At the GGA-PBEsol level, Ga₄Na₉ (space group Cmcm) (biaxially strained by +3% in the (001) plane) shows a calculated Eg of 0.00 eV. At the HSE06@PBE level, GaIn₃Se₃S (space group P3m1) (biaxially strained by -1.6% in the (0001) plane) shows a calculated Eg of 1.39 eV. According to r2SCAN meta-GGA, ordered Hf₀.₂₅Zr₀.₇₅O₂ (space group Amm2) has a calculated Eg of 4.71 eV. According to GGA-PBEsol, Ca₂BaF₆ (space group P3̄m1) has a calculated Eg of 6.58 eV. At the vdW-DF-cx level, Ni3ISn2N (space group R3m) shows a calculated Eg of 0.00 eV. When Zn2NCl (Pna21) is measured, the band gap is 3.21 eV. According to GGA-PBE, Zn₂NCl (space group P3m1) (remark: doubtful: so small a gap may close between the k-points) has a calculated Eg of 0.07 eV. At the rev-vdW-DF2 level, Ga₃InN₃Sb (space group P3m1) ((0001) plane strained biaxially by +2%, remaining dimensions unchanged) shows a calculated Eg of 0.00 eV. At the r2SCAN meta-GGA level, Zr₃CN₂ (space group C2/m) (C2/m site ordering, fraction of unlike pairs = 50%) shows a calculated Eg of 0.00 eV.